Simulation summary

compound & functional & result & lab value \\
\hline
P4/nmm BaHfN2(001) on Fm-3m LiF(100) & r2SCAN+rVV10 with HSE06 band edges & valence band offset Ev(BaHfN2) − Ev(LiF) 6.02 eV; conduction band offset Ec(BaHfN2) − Ec(LiF) -3.69 eV & - \\
beryllium aluminate (100) (olivine structure) with a tungsten(110) overlayer & r2SCAN+rVV10 with HSE06 band edges & ΦBn 4.57 eV & - \\
rhombohedral IGZO(11-20) with a cubic beryllium sulfide (110) overlayer & r2SCAN+rVV10 & work of separation W_sep 0.986 J/m²; minimum atom–atom distance between film and substrate 1.54 angstrom; dipole potential step across the interface 1.39 eV & - \\
titanium dioxide (112) [I41/amd]/tetragonal AlInP2(112) [zincblende (110)] & r2SCAN+rVV10 with HSE06 band edges & valence band offset Ev(TiO2) − Ev(AlInP2) -2.95 eV; conduction band offset Ec(TiO2) − Ec(AlInP2) -1.55 eV & - \\
Fm-3m CaO(100) on P4/nmm BaZrN2(001) & r2SCAN+rVV10 with HSE06 band edges & valence band offset Ev(CaO) − Ev(BaZrN2) -1.90 eV; conduction band offset Ec(CaO) − Ec(BaZrN2) 1.42 eV & - \\
spinel ZnCo2O4 & DFT-HSE06 & computed minimum direct band gap 4.04 eV & ZnCo2O4 (Fd-3m): optical gap = 2.26 eV (film, optical transmission) \\
monoclinic vanadium pentoxide (001) with a tetragonal zirconia(101) overlayer & r2SCAN+rVV10 & work of separation W_sep 0.510 J/m²; minimum atom–atom distance between film and substrate 2.32 angstrom; dipole potential step across the interface 0.0733 eV & - \\
orthorhombic AlInN2(010) [wurtzite (10-10)] with a monoclinic gallium oxide (100) overlayer & r2SCAN+rVV10 & work of separation W_sep 1.59 J/m²; minimum atom–atom distance between film and substrate 1.96 angstrom; dipole potential step across the interface 0.310 eV & - \\
cubic PaAs(100) with a cubic lanthanum monosulfide (100) overlayer & r2SCAN+rVV10 & work of separation W_sep 2.06 J/m²; minimum atom–atom distance between film and substrate 2.86 angstrom; ΔΦ (LaS relative to PaAs) -1.22 eV & - \\
cubic sodium chloride (100)/cubic lanthanum phosphide (100) & r2SCAN+rVV10 with HSE06 band edges & valence band offset Ev(NaCl) − Ev(LaP) -3.97 eV; conduction band offset Ec(NaCl) − Ec(LaP) 2.64 eV & - \\
Fm-3m KF(100) on Immm CsS(101), fit 3 & r2SCAN+rVV10 with HSE06 band edges & valence band offset Ev(KF) − Ev(CsS) -4.06 eV; conduction band offset Ec(KF) − Ec(CsS) 1.63 eV & - \\
I-42d CuAlSe2(110) on Cc Ga2Se3(010) & r2SCAN+rVV10 & work of separation W_sep 1.16 J/m²; minimum atom–atom distance between film and substrate 2.39 angstrom; dipole potential step across the interface 0.594 eV & - \\